Computed values

| Formula | Symmetry | System | experimental value | Theory | Remark | Result |
|---|---|---|---|---|---|---|
| intermetallic VRh₃ | #221 | (111) plane strained biaxially by +2.4% | - | HSE | - | electronic density of states near the Fermi level (within about 0.2 eV) 0.385 states/eV per atom; average v_F 7.114 10⁵ m/s |
| lutetium palladium boride LuPd₃B | #221 | - | - | PBEsol+SOC | - | electronic density of states near the Fermi level (within about 0.2 eV) 0.549 states/eV per atom |
| intermetallic CePd₂In | #225 | - | CePd2In (P63/mmc): ordered moment = 0.11 μB (for Ce, In NMR and NQR in the antiferromagnetic state) | optPBE-vdW | - | electronic density of states near the Fermi level (within about 0.2 eV) 1.927 states/eV per atom; average v_F 1.902 10⁵ m/s; spin polarisation in the vicinity of the Fermi level 55.89 %; maximum atom-resolved spin moment 0.620 Bohr magnetons |
| dicobalt boride | #194 | lattice parameters set to Pt₂B values | unstrained Co2B (I4/mcm): ordered moment = 0.81 μB (single crystal, for Co, magnetometry) | LDA | - | electronic density of states near the Fermi level (within about 0.2 eV) 1.226 states/eV per atom; spin polarisation in the vicinity of the Fermi level -62.05 %; maximum atom-resolved spin moment 1.145 Bohr magnetons |
| PtNO₂F₆ | #65 | under 2 GPa pressure | - | TM | - | electronic density of states near the Fermi level (within about 0.2 eV) 0.582 states/eV per atom; spin polarisation in the vicinity of the Fermi level -81.07 %; maximum atom-resolved spin moment 0.461 Bohr magnetons |
| AuSnSb | C2 | - | - | HSE | - | electronic density of states near the Fermi level (within about 0.2 eV) 0.034 states/eV per atom |
| 1T-tantalum(IV) selenide | - | - | - | LDA | - | electronic density of states near the Fermi level (within about 0.2 eV) 0.546 states/eV per atom; average v_F 4.995 10⁵ m/s; Voigt–Reuss–Hill shear modulus 39.69 GPa; modulus of elasticity (Hill average) 97.13 GPa; stiffness matrix element C11 167.5 GPa; stiffness matrix element C12 34.12 GPa |
| intermetallic CaIrSn₂ | #63 | applied [010]–[001] shear of +3% | - | r²SCAN | - | electronic density of states near the Fermi level (within about 0.2 eV) 0.349 states/eV per atom; E_strained − E_unstrained 2.878 meV/atom; shear stress τ 1.369 GPa |
| Fe3Al | Fm-3m | +0.75% uniaxial strain along [110] | unstrained Fe3Al (D03, Fm-3m): ordered moment = 2.14 μB (for Fe, the other Fe site, not Fe1) | MS-B86bl | doubtful: the cells may differ in a second way, such as a distortion that only some of them made, so their differences needn't come from the stated change | electronic density of states near the Fermi level (within about 0.2 eV) 0.743 states/eV per atom; average v_F 3.129 10⁵ m/s; spin polarisation in the vicinity of the Fermi level -46.38 %; maximum atom-resolved spin moment 2.418 Bohr magnetons; E_strained − E_unstrained -9.881 meV/atom; tension-positive uniaxial stress -8.876 GPa |
| Sc₂SiSe | #166 | - | - | r²SCAN | - | electronic density of states near the Fermi level (within about 0.2 eV) 0.186 states/eV per atom; average v_F 5.525 10⁵ m/s |
| titanium indium lead nitride Ti₄InPbN₂ | #187 | lattice parameters set to Ti₄InGeN₂ values | - | r2SCAN+rVV10 | - | electronic density of states near the Fermi level (within about 0.2 eV) 0.635 states/eV per atom |
| Zn3N2 | Fmmm | -2.4% uniaxial strain along [001] | - | GGA-PBEsol | doubtful: it relaxed to a cell whose proportions differ from the given one's by over 8% | electronic density of states near the Fermi level (within about 0.2 eV) 0.076 states/eV per atom; E_strained − E_unstrained 5.993 meV/atom; tension-positive uniaxial stress -7.087 GPa |
| SnTiSSe₃ | #6 | - | - | TM | - | electronic density of states near the Fermi level (within about 0.2 eV) 0.253 states/eV per atom |
| tantalum platinum sulfide TaPtS₄ | #10 | under 2 GPa pressure | - | HSE06+D3(BJ) | - | electronic density of states near the Fermi level (within about 0.2 eV) 0.432 states/eV per atom |
| ditantalum silicide | #140 | uniaxial [100] strain of +0.8% | - | GGA-PBEsol | - | electronic density of states near the Fermi level (within about 0.2 eV) 0.559 states/eV per atom; E_strained − E_unstrained 0.678 meV/atom; tension-positive uniaxial stress 1.867 GPa |
| intermetallic TaNbFe | #69 | - | - | GGA-PBEsol | - | electronic density of states near the Fermi level (within about 0.2 eV) 1.086 states/eV per atom; Voigt–Reuss–Hill shear modulus 59.25 GPa; modulus of elasticity (Hill average) 163.4 GPa; ν_H 0.379; v_L (polycrystal) 5.029 km s⁻¹; v_t (polycrystal) 2.222 km s⁻¹ |
| chromium monosilicide | #198 | (110)-plane biaxial strain: +3%, cell clamped out of plane | - | GGA-PBEsol | doubtful: the average over energy may be far from the value at the Fermi level itself, and can even change the other way | electronic density of states near the Fermi level (within about 0.2 eV) 1.141 states/eV per atom |
| TaRu8 | I4/mmm | - | - | MVS | - | electronic density of states near the Fermi level (within about 0.2 eV) 1.124 states/eV per atom |
| intermetallic TaPd₆Zn | #123 | under 3 GPa pressure | - | r²SCAN | - | electronic density of states near the Fermi level (within about 0.2 eV) 0.357 states/eV per atom |
| intermetallic RuCuAl | #74 | - | - | GGA-PBEsol | - | electronic density of states near the Fermi level (within about 0.2 eV) 0.835 states/eV per atom; spin polarisation in the vicinity of the Fermi level -15.50 %; maximum atom-resolved spin moment 0.432 Bohr magnetons |
| intermetallic ZrRhGa | #189 | - | - | r2SCAN+SOC | - | electronic density of states near the Fermi level (within about 0.2 eV) 0.564 states/eV per atom |
| InAl₃N₂Sb₂ | #35 | - | - | r²SCAN | - | electronic density of states near the Fermi level (within about 0.2 eV) 0.254 states/eV per atom |
| NiAs-type niobium(II) sulfide | - | uniaxial [11̄00] strain of +1.5% | - | GGA-PBEsol | - | electronic density of states near the Fermi level (within about 0.2 eV) 0.652 states/eV per atom; average v_F 5.245 10⁵ m/s; E_strained − E_unstrained 1.546 meV/atom; tension-positive uniaxial stress 2.399 GPa |
| calcium palladium silicide CaPdSi₃ | #65 | - | - | GGA-PBEsol | - | electronic density of states near the Fermi level (within about 0.2 eV) 0.326 states/eV per atom |